compound  space group  case  theory  remark  result  observed
PbBaO2 (100) surface  P2_1/c, no. 14  -  DFT-r2SCAN  -  surface energy 0.10 J/m2  -
Ni20Mg3B6  Fm-3m, no. 225  -  DFT-r2SCAN  -  average volume per atom 9.9 A^3/atom  volume = 10.18 Å³/atom (diffraction)
Fe6Ti2HfSi3  Immm, no. 71  -  DFT-HSE06  -  calculated Eg^dir 2.07 eV; calculated band gap with SOC 2.00 eV  -
ScHf2Ge4VSe12  Pm  -  r2SCAN+rVV10  -  enthalpy of formation -0.90 eV per atom  -
La3ThW6O24  P1  -  DFT-HSE06  -  calculated band gap Eg 1.38 eV  -
AlCoLa (101) surface  C2/m, no. 12  no spin  DFT-r2SCAN  -  surface energy 0.96 J/m2  -
SrMg2Ni9  P4/mbm  -  DFT-r2SCAN  -  total magnetic moment per atom 0.38 Bohr magnetons per atom  -
NiGe2  Fm-3m  -  DFT-r2SCAN  -  enthalpy of formation -0.11 eV per atom  -
HgSiSe3  Pnma, no. 62  -  DFT-HSE06  -  calculated band gap Eg 2.10 eV  -
Ta3Zn4Sr8SbO20F4 (101) surface  P1, no. 1  -  r2SCAN+rVV10  perhaps lowered by a distortion  surface energy 1.21 J/m2  -
SnGa2ZnN4 (112) surface  I-42m, no. 121  -  DFT-r2SCAN  may be polar  surface energy 2.30 J/m2  -
V3Al8MgO16  P1, no. 1  -  r2SCAN+U  -  calculated density 4.02 g/cm³; decomposition energy (negative if stable) 41 meV per atom  -
CuGa2O6As  C2/c, no. 15  -  DFT-HSE06  -  calculated band gap Eg 2.65 eV  -
Se2S7  P3_1, no. 144  -  r2SCAN+rVV10  -  enthalpy of formation 0.04 eV per atom  -
ordered In0.5Ga0.5As  Pca2_1, no. 29  -  r2SCAN+rVV10  -  average volume per atom 25.2 A^3/atom  -
OsSiS  Pmn21  -  DFT-r2SCAN  -  electronic contribution to the dielectric constant from r2SCAN 15.40  -